Calculated properties

| Compound | Symmetry | Case | Theory | Result | experiment |
|---|---|---|---|---|---|
| SrGeSO6 | No. 149 | - | SevenNet-l3i5+D3(BJ) (machine-learned potential) | volume 11.9 Å³/atom | - |
| ZnO | P42/mnm | +2.4% uniaxial strain along [001], other dimensions held | GW (G0W0@PBEsol) | theoretical band gap 2.16 eV | unstrained ZnO (phase not stated): band gap 3.44 eV (4 K, direct) |
| bct Si | No. 139 | -0.75% uniaxial strain along [001] | SCC-DFTB (tight binding) | energy relative to the unstrained cell 0.579 meV/atom; uniaxial stress, positive in tension -1.150 GPa | - |
| ZnPbBi2 | No. 122 | - | PET-OMat-S (machine-learned potential) | elastic constant C44 16.54 GPa; Poisson's ratio (Hill average) 0.335; longitudinal speed of sound in a polycrystal 2.490 km/s; transverse speed of sound in a polycrystal 1.242 km/s; elastic Debye temperature 123.7 K | - |
| B2ClBr5 | Pm | - | HSE06+D3 | volume 33.9 Å³/atom | - |
| MgHfZn2 | Fm-3m | - | MACE-MPA-0 (machine-learned potential) | longitudinal speed of sound in a polycrystal 4.336 km/s; transverse speed of sound in a polycrystal 2.535 km/s; elastic Debye temperature 324.5 K | - |
| SrHfO3 | R3c | on the lattice of CaHfO3 | HSE06 | theoretical smallest direct gap 5.966 eV | SrHfO3 (Pnma): band gap 6.1 eV (film, spectroscopic ellipsometry) |
| NaCl-type SrSe | - | -3.6% biaxial strain in the (001) plane | mBEEF | volume 29.6 Å³/atom | unstrained SrSe (Fm-3m): volume 30.23 Å³/atom (diffraction) |